Calculated properties

crystal & symmetry & system & theory & remark & result & experiment \\
\hline
CsYCdCl$_6$ & P312, #149 & - & r2SCAN & - & volume 35 Å³ per atom & - \\
CaZn$_5$S$_4$Se$_2$ & P3m1, #156 & - & optB86b-vdW & - & electron effective mass 0.17 electron masses & - \\
AlSiTe$_3$ & P$\bar{3}$1m, #162 & - & r²SCAN+rVV10 & - & volume 29 Å³ per atom & - \\
SrAg$_2$Ga & R$\bar{3}$m, #166 & uniaxially strained by -1.6% along [1$\bar{1}$00] & PBEsol & without LO-TO splitting & highest zone-center phonon 184 cm⁻¹ & - \\
RbLiCdS2 & P3m1 & on the lattice of CsLiCdS2 & r2SCAN & - & computed smallest direct gap 1.879 eV & - \\
Fe$_2$NiGa inverse Heusler alloy & - & - & optB88-vdW & - & volume 12 Å³ per atom & Fe2NiGa (Fm-3m): volume 12.07 Å³/atom (diffraction) \\
In$_2$BNAs$_2$ & Cm, #8 & at the lattice parameters of In$_2$BNP$_2$ & r²SCAN+SOC & - & density of states within about 0.2 eV of the Fermi level 0.059 states/eV per atom & - \\
LiNbOsPb & F$\bar{4}$3m, #216 & - & PBEsol & without LO-TO splitting & highest zone-center phonon 384 cm⁻¹ & - \\
Sr$_2$AuP & R3m, #160 & - & HSE06 & - & computed smallest direct gap 1.052 eV & - \\
Fe$_2$IrAl$_3$ & P4/mmm, #123 & - & PBEsol+SOC & - & computed band gap 0.0 eV & - \\
Ba2Ag5YSe5S & Cm & - & r2SCAN & - & formation energy -1.2 eV per atom & - \\
InVO4 & Cmcm & - & r2SCAN & - & lattice constant a 5.756 Å; lattice constant b 8.518 Å; lattice constant c 6.661 Å; density 4.673 g/cm³; mean distance to the nearest neighbour 1.781 Å; mean distance from In to its 6 nearest neighbours 2.169 Å & a = 5.765, b = 8.542, c = 6.592 Å (diffraction, on the paper's own axes); InVO4 (phase not stated): density 4.61 g/cm³ (crystalline phase) \\
GaIn4AsN4 & Cm & - & r2SCAN & - & volume 17 Å³ per atom & - \\
Cs2ZrCl6 & P-3m1 & +1.5% uniaxial strain along [1-100] & r2SCAN & - & lowest optical phonon at the zone centre (negative if imaginary) 42.99 cm⁻¹ & - \\
TiW$_2$ & Fd$\bar{3}$m, #227 & - & r2SCAN & - & electron-phonon coupling constant λ 0.212; electrons' mean free path at 300 K 16.97 nm & - \\
Ga$_4$P$_3$As & P$\bar{4}$3m, #215 & at the lattice parameters of Ga$_4$P$_3$Sb & r2SCAN & - & mean distance to the nearest neighbour 2.428 Å; mean distance from the As site to its 4 nearest neighbours 2.475 Å & - \\
HgYOSe & C2 & - & MACE-MPA-0 (machine-learned potential) & doubtful & shear modulus (Hill average) 15.65 GPa; Young's modulus (Hill average) 40.17 GPa; Poisson's ratio (Hill average) 0.284; longitudinal speed of sound in a polycrystal 2.738 km/s; transverse speed of sound in a polycrystal 1.505 km/s; elastic Debye temperature 175.4 K & - \\
CaAuCuGe$_2$ & I$\bar{4}$m2, #119 & - & SevenNet-0 (machine-learned potential) & - & formation energy -0.4 eV per atom & - \\
CdSiCl$_6$ & R$\bar{3}$, #148 & - & PET-MAD-S 1.6+D3(BJ) (machine-learned potential) & - & bulk modulus 39 GPa & - \\
WNi$_3$ & P6$_3$/mmc, #194 & at the lattice parameters of WIr$_3$ & PBEsol+DMFT & - & largest lasting moment of a d shell in the paramagnet 0.082 μB; largest instantaneous moment of a d shell 1.076 μB; mass enhancement of the quasiparticles 1.345 & - \\
PtNi$_2$Ge$_4$ & R$\bar{3}$m, #166 & - & LDA & - & volume 15 Å³ per atom & - \\
Cs$_2$PdH$_4$ & P4$_2$/mnm, #136 & uniaxially strained by +3.6% along [001] & r2SCAN & - & energy relative to the unstrained cell 1.237 meV/atom; uniaxial stress, positive in tension 0.456 GPa & - \\
Ba$_2$Zn$_2$AsSbF$_2$ & P4mm, #99 & - & PBEsol & - & volume 22 Å³ per atom & - \\
Sr2Pb2Ge2Sb3As & Cm & - & MACE-MPA-0 (machine-learned potential) & - & transverse speed of sound in a polycrystal 1.499 km/s; elastic Debye temperature 157.8 K & - \\